DFT results

Q: What does r2SCAN+rVV10 give for the (10-11) surface of Bi2In2Te5 (P-3m1) (ending in half a plane of Te over Te and Te)?
A: The isotropic part of the surface stress tensor (positive for tension) is 0.5 N/m.

Q: What does r2SCAN with HSE06 band edges give for Li incorporated on the Cd sublattice in Mg<sub>2</sub>HgCdS<sub>4</sub> (I-42m)?
A: The E(+/-) - E<sub>VBM</sub> is 0.69 eV and the E<sub>CBM</sub> - E(+/-) is 1.89 eV.

Task: estimate the r2SCAN+U result for a random solid solution of Fe<sub>x</sub>Zn<sub>1−x</sub>Ta<sub>2</sub>O<sub>6</sub> (x = 0.75) (P4<sub>2</sub>/mnm).
Answer: site-averaged size of the atomic-sphere spin moment on iron 3.48 μB

Q: What does HSE06 give for C on N's site next to Li on Al's site in wurtzite AlN (P63mc) (remark: C_N–Li_Al can rearrange into a lower defect)?
A: The total spin moment for q = -1 is 0 μB, the total spin moment for q = -2 is 1 μB and the total spin moment for q = -3 is 0 μB.

Q: What does PBE0 give for an As–As defect pair (As<sub>Ge</sub>–As<sub>Ge</sub>) in argutite (GeO<sub>2</sub>)?
A: The E(2+/0) - E<sub>VBM</sub> is 3.51 eV.

Task: estimate the HSE06 result for the (010) KNaGeO<sub>3</sub> surface (Pna2<sub>1</sub>) (terminated by K over O, from the bulk band edges).
Answer: E<sub>vac</sub> − E<sub>VBM</sub> 4.60 eV

Q: What does r2SCAN+U give for the (001) CrNbO<sub>4</sub> surface (C2/m) (terminated by 2 O over Cr, from the bulk band edges)?
A: The CBM depth below vacuum is 3.57 eV.

Q: What does r2SCAN with HSE06 band edges give for interstitial H in LaBiCu2O2S2 (P4mm) (in the growth that favours it most)?
A: The formation energy ΔE<sub>f</sub> with the Fermi level at the center of the bandgap is 1.18 eV.

Q: What does r2SCAN with HSE06 band edges give for Al on Be's site in Be2TeS (I-42d)?
A: The number of unpaired electrons (q = +1) is 0.00, the number of unpaired electrons (q = 0) is 1 and the number of unpaired electrons (q = -1) is 0.00.

Task: estimate the HSE06 result for the (130) CaTi2O4-type MgCr<sub>2</sub>O<sub>4</sub> surface (terminated by O over Mg, from the bulk band edges).
Answer: E<sub>vac</sub> − E<sub>VBM</sub> 5.55 eV

Task: estimate the r²SCAN result for Hf on Zr's site next to Mg on Zr's site in monoclinic ZrO2 (P21/c).
Answer: metastable E(0/-) - E<sub>VBM</sub> 0.75 eV and metastable E(-/2-) - E<sub>VBM</sub> 0.35 eV

Task: estimate the r2SCAN with HSE06 band edges result for Li incorporated on the Zn sublattice in ZnGa<sub>4</sub>As<sub>4</sub>S (R3m) (under the most favorable growth conditions for the defect).
Answer: formation energy E<sub>f</sub> of the defect with charge 0 for a Fermi level at the top of the valence band 0.44 eV and formation energy E<sub>f</sub> of the defect with charge -1 for a Fermi level at the top of the valence band 0.48 eV

Q: What does r²SCAN give for the (101) ZrTiAs surface (I4/mmm) (terminated by half a plane of Ti over Zr)?
A: The γ<sub>surf</sub> is 2.16 J/m^2.

Task: estimate the r²SCAN result for a Nb–vacancy defect pair (Nb<sub>Hf</sub>–V<sub>O</sub>) in baddeleyite-type HfO<sub>2</sub>.
Answer: minimum computed energy of the pair at 3.57 Å relative to the pair at its shortest separation (total charge +3) -0.02 eV, minimum computed energy of the pair at 3.73 Å relative to the pair at its shortest separation (total charge +3) -0.05 eV, minimum computed energy of the pair at 3.92 Å relative to the pair at its shortest separation (total charge +3) 0.02 eV, minimum computed energy of the pair at 4.28 Å relative to the pair at its shortest separation (total charge +3) -0.09 eV, minimum computed energy of the pair at 4.52 Å relative to the pair at its shortest separation (total charge +3) -0.07 eV and minimum computed energy of the pair at 4.77 Å relative to the pair at its shortest separation (total charge +3) -0.07 eV

Task: estimate the r²SCAN result for ordered Hf<sub>0.5</sub>Ti<sub>0.5</sub>O<sub>2</sub> (P2/c).
Answer: energy above the convex hull 17 meV atom⁻¹, cohesion energy 7.28 eV/atom, density 7.67 g/cm3 and heat of formation with spin-orbit effects included -3.544 eV/atom
As measured, HfTiO4 (Pbcn) has a density of 7.21 g/cm³. As measured, HfTiO4 (orthorhombic alpha-PbO2 type, disordered, Pbcn) has a formation enthalpy of -2034 kJ/mol (powder, 298 K, oxide-melt solution calorimetry with tabulated oxide enthalpies).

Task: estimate the r2SCAN with HSE06 band edges result for Ga vacancy in LaGaOS2 (Pbcm).
Answer: E(+/-) - E<sub>VBM</sub> 0.67 eV, E<sub>CBM</sub> - E(+/-) 2.37 eV, E(-/3-) - E<sub>VBM</sub> 1.35 eV and E<sub>CBM</sub> - E(-/3-) 1.69 eV